DFT results

As measured, unstrained AuSn2 (Pbca) has a band gap of 0 eV (a metal, no gap). r²SCAN gives AuSn2 [R-3m] (+1.5% shear strain between [11-20] and [0001]) a calculated band-gap energy of 0.0 eV.
r²SCAN gives MgCdZnS3 [R3m] (remark: without LO-TO splitting) an ω_max(Γ) of 365 cm^-1.
PET-OMat-S (machine-learned potential) predicts that BaGa4Zn3 [P4/mmm] has a bulk modulus of 45 GPa.
SOGGA11 gives Hf2InS [R3m] (on the lattice of Ti2InS) a DOS near EF (about ±0.2 eV) of 0.433 states/eV per atom and a mean Fermi speed of 4.791 10⁵ m/s.
SevenNet-0 (machine-learned potential) predicts that SrInGe [C2/m] has a Voigt–Reuss–Hill shear modulus of 7.52 GPa, a modulus of elasticity (Hill average) of 21.02 GPa, a Poisson's ratio (Hill) of 0.397, a longitudinal sound velocity vl (polycrystalline) of 2.842 km s⁻¹, a speed of sound (shear waves, polycrystal) of 1.173 km s⁻¹ and a Debye temperature from elastic wave velocities of 130.4 K.
MACE-MPA-0 (machine-learned potential) gives Ba2LaTaO6 [R-3] (+2.4% uniaxial strain along [1-100]) (remark: doubtful: the cells may differ in a second way, such as a distortion that only some of them made, so their differences needn't come from the stated change) a softest optical mode frequency at q = 0 (negative if unstable) of 64.92 cm^-1.
mTASK predicts that NbVB8 [C2/m] (at 6 GPa) has a DOS near EF (about ±0.2 eV) of 0.273 states/eV per atom.
PBEsol predicts that Pd6Ge2Si [P-6] has a softest optical mode frequency at q = 0 (negative if unstable) of 39.53 cm^-1, an e-ph resistivity at room temperature (I ∥ ab) of 23.16 uOhm cm, a c-axis ρe-ph at room temperature of 18.95 uOhm cm, an electron-phonon coupling constant λ of 0.323 and a mean free path of electrons at room temperature of 9.289 nm.
r2SCAN+rVV10 predicts that PbMnBr2I2 [C2/m] has a cell volume per atom of 34 Å³/atom.
PBEsol gives HgCd4SeTe4 [R3m] a heat of formation of -0.4 eV atom⁻¹.
LDA gives In2PSb [R3m] (remark: without LO-TO splitting) an ω_max(Γ) of 305 cm^-1.
v2-sregTM gives Ba2LaZrO6 [C2/m] (-2.4% uniaxial strain along [010], other dimensions held) a DOS near EF (about ±0.2 eV) of 1.015 states/eV per atom.
PET-OMat-S (machine-learned potential) predicts that Au5InP [P4/mmm] has a heat of formation of 0.0 eV atom⁻¹.
When unstrained W (Im-3m) is measured, the band gap is 0 eV (a metal, no gap). HSE06 gives W (+0.5% uniaxial strain along [111]) a calculated band-gap energy of 0.0 eV.
r2SCAN+D3(BJ) gives VSnSSe3 [Cm] (on the lattice of ZrSnSSe3) a calculated band-gap energy of 0.0 eV.
LDA predicts that Ta4TiVN6 [P-6] has a cell volume per atom of 11 Å³/atom.
PET-OMat-S (machine-learned potential) gives MgCd2Se3 [P-3m1] a cell volume per atom of 23 Å³/atom.
rev-vdW-DF2 predicts that TiRuIrAl [F-43m] has a heat of formation of -1.0 eV atom⁻¹.
r²SCAN gives Cs2TiF6 [P-3m1] an εs of 7.
HSE06 gives Ca3WO6 [P21/c] (+1.5% shear strain between [100] and [010]) a calculated minimum vertical band gap of 4.904 eV.
PBEsol gives ZnSnBr6 [R-3] (remark: doubtful) a mean electronic dielectric constant ε∞ of 6.408 and a mean long-wavelength refractive index of 2.531.
LDA predicts that Zr2ZnSi2 [C2/c] (remark: doubtful: it includes the strain energy of another functional's geometry) has a heat of formation of -0.8 eV atom⁻¹.
PBEsol gives Ti3SnN2 [P63/mmc] a softest optical mode frequency at q = 0 (negative if unstable) of 62.93 cm^-1, an e-ph resistivity at room temperature (I ∥ ab) of 48.98 uOhm cm, a c-axis ρe-ph at room temperature of 58.40 uOhm cm, an electron-phonon coupling constant λ of 0.881 and a mean free path of electrons at room temperature of 2.729 nm.
WC gives CdY2Ag [P4/mmm] a heat of formation of -0.4 eV atom⁻¹.